La4Ag3Zn (P4/mmm) by PET-OMAD-S (machine-learned potential) → shear modulus (Hill average) 11.35 GPa, Young's modulus (Hill average) 31.72 GPa, elastic constant C11 64.49 GPa, elastic constant C12 56.24 GPa, elastic constant C13 48.30 GPa, elastic constant C33 49.48 GPa
CsRbAuF6 (Cm) by GGA-PBEsol → shear modulus (Hill average) 9.00 GPa, Young's modulus (Hill average) 23.40 GPa, Poisson's ratio (Hill average) 0.300, longitudinal speed of sound in a polycrystal 2.415 km/s, transverse speed of sound in a polycrystal 1.292 km/s, elastic Debye temperature 163.6 K
anatase titanium dioxide by PET-OMAD-S (machine-learned potential) → shear modulus (Hill average) 54.18 GPa, Young's modulus (Hill average) 148.5 GPa, Poisson's ratio (Hill average) 0.370, longitudinal speed of sound in a polycrystal 8.193 km/s, transverse speed of sound in a polycrystal 3.721 km/s, elastic Debye temperature 556.6 K; vs measured: TiO2 (P42/mnm): Debye temperature = 781 K (from elastic constants, from Voigt-Reuss-Hill speeds of measured elastic constants); TiO2 (rutile, P42/mnm): Young's modulus = 293 GPa, Poisson's ratio = 0.28, longitudinal speed of sound = 9.15 km/s (polycrystal), transverse speed of sound = 5.04 km/s (isotropic polycrystalline average); TiO2 (tetragonal): shear modulus = 113 GPa (293 K, polycrystal average from single-crystal data)
SrScAgTe3 (Cmcm) by GGA-PBEsol → shear modulus (Hill average) 20.16 GPa, Young's modulus (Hill average) 52.46 GPa, Poisson's ratio (Hill average) 0.301, longitudinal speed of sound in a polycrystal 3.382 km/s, transverse speed of sound in a polycrystal 1.804 km/s